formula & space group & case & method & remark & result & experiment \\
\hline
tetragonal B1 N2 Sc1 & P4/mmm & - & PBEsol & - & volume per atom 9.1 Å^3/atom & - \\
tetragonal Ge1 Mo1 Si1 & I4mm & - & rVV10 & - & DOS within ~0.2 eV of E_F 0.162 states/eV per atom; Fermi-surface average of v_F 4.119 10⁵ m/s & - \\
PdNi3 & Cmmm & - & PET-OMat-S (machine-learned potential) & - & Hill shear modulus 81.20 GPa; Hill-averaged Young's modulus 213.1 GPa & - \\
orthorhombic B3 N4 Sb1 & Imm2 & under 3 GPa pressure & r²SCAN & - & computed electronic band gap 0.00 eV & - \\
orthorhombic Ge2 Si3 Sn1 & Imm2 & (001) biaxial strain, ε = -1% & PBE & - & strain energy 1.971 meV atom⁻¹; mean biaxial stress (tension positive) -1.293 GPa & - \\
double perovskite barium zinc tungstate & - & uniaxial [110] strain of +2.4%, laterally clamped & PBEsol & - & softest optical mode frequency at q = 0 (negative if unstable) 81.74 1/cm; mean clamped-ion dielectric constant 4.981; directionally averaged long-wavelength refractive index 2.232 & - \\
orthorhombic Co2 Ge3 Sc3 & Cmcm & - & r²SCAN & - & volume per atom 16.3 Å^3/atom & volume = 16.76 Å³/atom (diffraction) \\
rhombohedral Mg4 O7 Zn3 & R-3m & R-3m atomic arrangement with 14% mixed pairs & PBEsol & - & ΔE relative to the R-3m ordered structure (43% unlike pairs) 2.723 meV atom⁻¹ & - \\
tetragonal perovskite barium titanate & - & in the PbTiO3 lattice & GW (G0W0@PBE) & - & computed smallest valence-to-conduction band gap at the same k-point 4.173 eV & unstrained BaTiO3 (tetragonal, P4mm): smallest direct gap = 3.05 eV (single crystal, 298 K, from k^2 extrapolation, optical absorption edge) \\
monoclinic O4 Ti1 V1 & Pc & - & PET-OMat-S (machine-learned potential) & without LO-TO splitting & maximum zone-center phonon frequency (no LO-TO splitting) 756 1/cm & - \\
orthorhombic Br3 Cl1 K2 Pd1 & Amm2 & - & SevenNet-l3i5 (machine-learned potential) & - & formation enthalpy -1.31 eV atom⁻¹ & - \\
monoclinic Pt1 S2 Se2 Ta1 & C2/m & - & rVV10 & - & formation enthalpy -0.54 eV atom⁻¹ & - \\
rhombohedral ordered InGa0.5Al0.5S3 & R3 & - & PBEsol+D3(BJ) & - & computed electronic band gap 0.61 eV & - \\
LiSbTe2 & R-3m & - & vdW-DF-cx & - & hole effective mass (harmonic mean over directions) 0.583 m_e & - \\
monoclinic La4 O9 Y2 & C2/m & - & r²SCAN & - & unit-cell parameter a 13.73 Å; lattice parameter b 3.848 Å; cell length c 8.976 Å; mass density 6.311 g/cm³; ⟨d_NN⟩ 2.330 Å; lattice parameter β (conventional cell) 103.1 ° & - \\
monoclinic Hf1 Nb1 O8 Ru2 & C2/m & - & MACE-MPA-0 (machine-learned potential) & without LO-TO splitting & maximum zone-center phonon frequency (no LO-TO splitting) 651 1/cm & - \\
HfTiSi4 & Amm2 & +3% biaxial strain in the (001) plane & r²SCAN & - & DOS within ~0.2 eV of E_F 0.265 states/eV per atom & - \\
tetragonal ordered CuAl0.5In0.5Te2 & I-4 & - & PBEsol & - & computed electronic band gap 0.56 eV & - \\
SnO2 & P42/nmc & - & mBJ & - & hole effective mass (harmonic mean over directions) 1.259 m_e & - \\
monoclinic Ni1 Si4 Ti1 Zr2 & Pm & - & r²SCAN & - & formation enthalpy -0.63 eV atom⁻¹ & - \\
monoclinic Cr1 Re1 S4 & P2/m & - & PET-OMat-S (machine-learned potential) & - & softest optical mode frequency at q = 0 (negative if unstable) 148.5 1/cm & - \\
hexagonal lead chloride (PbCl2) & P63mc & - & GLLB-SC & - & computed electronic band gap 5.31 eV & PbCl2 (orthorhombic, Pnma): band gap = 4.88 eV (298 K) \\
stishovite (silica) & P42/mnm & - & SCAN & - & energy difference ΔE with respect to the P6322 phase 116.4 meV atom⁻¹ & - \\
orthorhombic Co1 Fe2 Pt1 & Amm2 & uniaxial [001] strain of +3%, laterally clamped & PBE & - & ⟨d_NN⟩ 2.581 Å; shortest bond length from Co to its first coordination sphere 2.531 Å; longest Co–X distance (X = first-shell neighbor) 2.702 Å & - \\
cubic Cd1 Fe2 Ru1 & Fm-3m & - & LDA & - & DOS within ~0.2 eV of E_F 1.326 states/eV per atom; Fermi-surface average of v_F 1.629 10⁵ m/s; spin polarization near E_F -55.65 %; largest local magnetic moment (spin contribution) 2.589 Bohr magnetons & - \\
CdInAlO4 & - & sheet & TPSS & - & electron band mass 0.21 m_e & - \\
tetragonal silver gallium sulfide (AgGaS2) & I-42d & in the AgGaSe2 lattice & r²SCAN & - & ⟨d_NN⟩ 2.457 Å; mean bond length between the S site and its 4 nearest neighbours 2.542 Å & - \\
tetragonal O2 Se1 Sr1 Zr1 & P4/mmm & - & LDA & - & volume per atom 18.1 Å^3/atom & - \\
orthorhombic Ge1 Si3 Ta1 W3 & Pmm2 & (100) biaxial strain, ε = -2.4% & PBEsol & - & DOS within ~0.2 eV of E_F 0.555 states/eV per atom; strain energy 17.49 meV atom⁻¹; mean biaxial stress (tension positive) -7.346 GPa & - \\
monoclinic ordered Ga0.25Al0.75N & Cm & - & MACE-MPA-0 (machine-learned potential) & - & volume per atom 10.9 Å^3/atom & - \\
cubic Ba1 Bi1 Fe1 O6 Sr1 & F-43m & under 2 GPa pressure & HSE06 & not the ground state & computed electronic band gap 0.00 eV & - \\
cubic Ag1 Mg1 Tl1 Zr1 & F-43m & - & PBEsol & - & density of states at the Fermi energy 0.391 states/eV per atom; Fermi-surface average of v_F 4.501 10⁵ m/s & - \\